First-principles data

At the DFT-PBEsol level, Ta6CAs5 in Amm2 shows an E$_{form}$ of -0.01 eV atom⁻¹. At the r²SCAN+D3(BJ) level, titanium trisulphide (TiS$_{3}$) in #11 (+3% shear, axes [010] and [001]) shows an energy relative to the unstrained structure of 1.195 meV atom⁻¹ and a shearing stress of 0.682 GPa. According to DFT-PBEsol, ScIr$_{2}$Cd in #225 has a N(E) within ~0.2 eV of E$_{F}$ of 0.532 states/eV per atom, a mean carrier speed at the Fermi energy of 5.959 10⁵ m/s, an isotropic shear modulus μ (Hill approximation) of 64.24 GPa, a polycrystalline Young's modulus (Hill) of 173.0 GPa, a stiffness matrix element C11 of 226.9 GPa and a stiffness matrix element C12 of 168.8 GPa. According to DFT-PBEsol, KUCuS3 in Cmcm (+1% uniaxial strain along [001]) has a lattice constant a of 3.877 Å, a unit-cell parameter b of 13.83 Å, a lattice constant c of 10.21 Å, a crystal density of 5.301 g/cm³, an average nearest-neighbor distance of 2.506 Å and a shortest bond length from Cu to its first coordination sphere of 2.282 Å. Experiment gives KUCuS3 (Cmcm) a = 3.971, b = 13.894, c = 10.29 Å (293 K, diffraction, on the paper's own axes).